First-principles data

InGaN2 (P3m1); MS2; calculated energy gap: 0.34 eV; vs measured: In0.5Ga0.5N (alloy, wurtzite, P63mc): band gap 1.75 eV (film, 295 K, optical absorption)
HfTaB2 (P4/mmm), at the lattice parameters of HfTaC2; DFT-PBEsol; Θ_D (elastic): 517.4 K
InGaBi2 (P-4m2); TPSS; calculated energy gap: 0.00 eV
Pt4Ge3Si3 (Pm), +6.75% shear deformation between [100] and [001]; SevenNet-0 (machine-learned potential); strain energy E_s: 9.246 meV per atom; shear stress component: 2.550 GPa
lead metastannate (P4mm); r²SCAN+rVV10; calculated energy gap: 2.09 eV; vs measured: PbSnO3 (Fd-3m): band gap 2.8 eV (powder, UV-vis diffuse reflectance)
L10 iron palladium (P4/mmm), P = 10 GPa; DFT-PBEsol; lowest Γ-point phonon frequency excluding acoustic modes (imaginary reported as negative): 192.1 cm-1
ZrCo6Ge3Si3 (P-6m2); SevenNet-0 (machine-learned potential); formation energy per atom: -0.44 eV atom⁻¹
zinc-blende cadmium sulfide, ε_biax = -0.5% in the (110) plane; DFT-PBEsol; calculated density: 4.859 g/cm^3; avg. NN distance r_NN: 2.521 Å; shortest Cd nearest-neighbour distance: 2.521 Å; longest Cd–neighbour distance in the first coordination sphere: 2.523 Å; out-of-plane strain ε_⊥ for the (110) orientation: 0.518 %; vs measured: unstrained CdS (cubic, F-43m): density 4.82 g/cm³
InAl4P5 (R3m), -1% uniaxial strain parallel to [0001]; DFT-PBE (remark: without LO-TO splitting); highest phonon wavenumber at q = 0 (without LO–TO splitting): 463 cm-1
Ti3Co3GeSi2 (P-62m), +2% uniaxial strain along [1-100]; MACE-MPA-0 (machine-learned potential); V/N: 13.4 Å³/atom
Zr4S5SeTe2 (P3m1), P = 2 GPa; PBE+D3(BJ) (remark: doubtful); V/N: 22.4 Å³/atom
CrRe2O9 (P4/mmm), at the lattice parameters of WRe2O9; SCAN (remark: doubtful); electronic DOS in a window of about ±0.4 eV centered on the Fermi energy: 0.249 states/eV per atom
InGaPAs (R3m), ε_biax = +1.2% in the (0001) plane; DFT-PBEsol; V/N: 24.5 Å³/atom
niobium pentoxide (Pmmn); SevenNet-0 (machine-learned potential); V/N: 14.7 Å³/atom; vs measured: Nb2O5 (C2/c): volume 11.91 Å³/atom (diffraction)
TaNbO5 (P2_1/m), -1.2% uniaxial strain parallel to [010]; DFT-PBE; V/N: 14.0 Å³/atom
Hf2Li (I4/mmm); DFT-PBEsol; electronic DOS in a window of about ±0.2 eV centered on the Fermi energy: 0.553 states/eV per atom; average band velocity magnitude at E_F: 4.232 10⁵ m/s; G_Hill: 30.40 GPa; Young's modulus (Voigt–Reuss–Hill average): 75.13 GPa; C11: 149.0 GPa; C12: 18.16 GPa